DFT results

When HfTi₂ZrS₈ (No. 10) is calculated with DFT (LDA), the formation energy from the elements is -1.69 eV per atom.

When TiMoGe2Si2 (C2) is calculated with DFT-PBE, the D(E) averaged from about 0.4 eV below to about 0.4 eV above EF is 0.400 states/eV per atom.

We ran DFT-PBEsol on As replacing Si (next to 1 Mo, 5 Si and 4 W) in W₂MoSi₆ (No. 69) (sublattice concentration 1/18) and found that its D(E) averaged from about 0.4 eV below to about 0.4 eV above EF is 0.164 states/eV per atom.

We ran r2SCAN+D3(BJ) on a 2D sheet of InGaSe₂ (No. 156) (4 monolayers) and found that its hole effective mass (harmonic mean over directions) is 1.485 m0.

We ran PET-OMAD-S (machine-learned potential) on the (11-20) face of δ-WN (thickness t = 5.7 Å) and found that its E_surf is 1.82 J/m^2.

We ran DFT-PBEsol on the (0001) surface of C40 VSi2 (P6422) (8.5 Å film) and found that its electron work function is 4.08 eV. Experimentally, VSi2 (P6222) has a work function of 3.2 eV (298 K).

When the (001) surface of MgCuAl2 (Cmcm) (3.6 Å film) is calculated with PBE+D3(BJ) (remark: doubtful: it includes the strain energy of another functional's geometry), the E_surf is 1.79 J/m^2.

When a sheet of SnPb2Ge3Se6 is calculated with PBE+SOC (remark: doubtful: it includes the strain energy of another functional's geometry), the alloy formation energy referenced to the corresponding SnGeSe₂ and PbGeSe₂ sheets is -0.241 meV/atom.

When Ga replacing Zn (site 1 of 2) in Mg₂ZnO₃ (No. 156) (sublattice concentration 1/6) is calculated with DFT (LDA), the cell length a is 3.241 Å, the c is 15.27 Å, the doped-site bond distance d_avg, averaged over the 4 nearest neighbours is 1.881 Å and the lattice volume change on a per-atom basis is 0.887 %.

We ran DFT-PBE on Al replacing Si in LaPd₂Si₂ (No. 139) (25% Al doping, +1.5% biaxial strain in the (001) plane) and found that its cell length a is 4.369 Å, its c is 9.965 Å, its doped-site bond distance d_avg, averaged over the 5 nearest neighbours is 2.552 Å and its lattice volume change on a per-atom basis is 1.262 %.

We ran DFT-HSE06 on a 2D sheet of α-GeSe (thickness 1 layer) and found that its ionisation energy is 4.75 eV. In experiments on GeSe (orthorhombic layered, Pnma), the ionisation energy is 5.48 eV (XPS).

When In replacing Sn (site 2 of 2) in PbSn₂O₃ (No. 129) (sublattice concentration 1/8) is calculated with DFT-PBEsol (remark: doubtful: it includes the strain energy of another functional's geometry), the substitution energy is 0.48 eV.

When a neutral missing Sn atom in TiSnS₄ (No. 164) (24 atoms per supercell, pure elements as reference) is calculated with DFT-PBEsol (remark: doubtful: it includes the strain energy of another functional's geometry), the defect formation energy is 3.13 eV.

We ran optB88-vdW on Ga₅N₂SbAs₂ (No. 1) (remark: doubtful: it includes the strain energy of another functional's geometry) and found that its formation energy from the elements is -0.17 eV per atom.

We ran vdW-DF-cx on the (11-20) face of Ga₃P₂As (No. 156) (thickness t = 5.9 Å) (remark: doubtful: it includes the strain energy of another functional's geometry) and found that its E_surf is 0.93 J/m^2.

We ran DFT-PBE on a slab model of the (110) surface of RuFe (about 8 Å thick, with nickel in place of the outermost ruthenium) and found that its calculated band gap is 0.00 eV.